Computed values

Crystal, Symmetry, System, measured, Method, Remark, Formation energy per atom [eV/atom]
tetragonal HfTiO₄, P4/mmm, -, "HfTiO4 (orthorhombic alpha-PbO2 type, disordered, Pbcn): formation enthalpy -3.513 eV/atom (powder, 298 K, oxide-melt solution calorimetry with tabulated oxide enthalpies)", revPBE, doubtful: it includes the strain energy of another functional's geometry, -2.81
hexagonal PtSi, P6₃/mmc, -, PtSi (Pnma): formation enthalpy -120 kJ/mol (298.15 K), LDA, -, -0.58
tetragonal Ca₃BiVO₇, I4mm, -, -, GGA-PBE, -, -2.20
rhombohedral Co₄GeSi₃, R3, -, -, GGA-PBEsol, -, -0.60
W3NbS4Te4, Pm, -, -, r²SCAN, doubtful: it includes the strain energy of another functional's geometry, -0.52
B20 CoSi, P213, -, "formation enthalpy -100 kJ/mol, or -0.52 eV/atom (298 K)", AM05, doubtful: it includes the strain energy of another functional's geometry, -0.78
hexagonal B₂NAs, P-6m2, -, -, PET-OMat-S (machine-learned potential), doubtful: it includes the strain energy of another functional's geometry, 0.70
Cr2MoO9, P-3m1, -, -, GGA-PBEsol, -, -1.54
trigonal GeSi₂C₂Sn, P3m1, -, -, LDA, doubtful: it includes the strain energy of another functional's geometry, 0.09
monoclinic Ni₉Zn₃O₁₆, C2, -, -, PBE+U, -, -1.18
orthorhombic BaSrRu₂O₆, Pmma, "Pmma site ordering, fraction of unlike pairs = 33%", -, GGA-PBE, doubtful: it includes the strain energy of another functional's geometry, -1.75
rhombohedral Ru₄SnSi₃, R3, -, -, GGA-PBEsol, -, -0.46
orthorhombic SnHfO₄, Pmn2₁, -, -, GGA-PBEsol, -, -2.70
tetragonal Cs₂AgAsCl₆, P4/mmm, -, -, GGA-PBEsol, -, -1.23
hexagonal NbSn₃Te₈, P-6m2, -, -, LDA, doubtful: it includes the strain energy of another functional's geometry, -0.10
orthorhombic W₂MoIrO₈, Cmm2, -, -, r²SCAN, -, -1.77
rhombohedral BTaC₂, R3m, -, -, MACE-MPA-0 (machine-learned potential), doubtful: it relaxed to a cell whose proportions differ from the given one's by over 8%, 0.47
rhombohedral BiIn₂GaO₆, R3, -, -, GGA-PBEsol, doubtful: it includes the strain energy of another functional's geometry, -1.54
Nb2S3Se, P-3m1, -, -, LDA, doubtful: it includes the strain energy of another functional's geometry, -1.28
orthorhombic BaSrZr₂O₆, Pmm2, -, -, GGA-PBEsol, -, -3.38
Al8Se5S3, Cm, -, -, r²SCAN+rVV10, doubtful: it includes the strain energy of another functional's geometry, -0.90
tetragonal BaSnZr₂O₆, P4/mmm, -, -, GGA-PBE, -, -2.82
orthorhombic LiAg, Cmcm, -, -, PW91, doubtful: it includes the strain energy of another functional's geometry, -0.19
rhombohedral Ge₂Si₅, R3m, -, -, GGA-PBEsol, -, 0.01
hexagonal Ni₆TaGeSi, P-6, -, -, PW91, -, -0.26
orthorhombic Pb₃ZrSn₂O₉, Pmm2, -, -, GGA-PBE, -, -1.75
monoclinic Ga₃In₃N₄As₂, Cm, -, -, PET-OMat-S (machine-learned potential), -, -0.08
orthorhombic Sn₃SiO₈, Cmmm, "Pmmm site ordering, fraction of unlike pairs = 50%", -, GGA-PBE, -, -1.81
HfNbCl6, Fm-3m, -, -, RPBE, -, -1.40
monoclinic ScMn₃Ga₇, C2, -, -, GGA-PBE, -, -0.09
hexagonal ZrSiC₂, P6₃mc, -, -, rev-vdW-DF2, -, -0.02
CdSiS₃, -, two-dimensional structure, -, PET-OMat-S (machine-learned potential), doubtful: it includes the strain energy of another functional's geometry, -0.23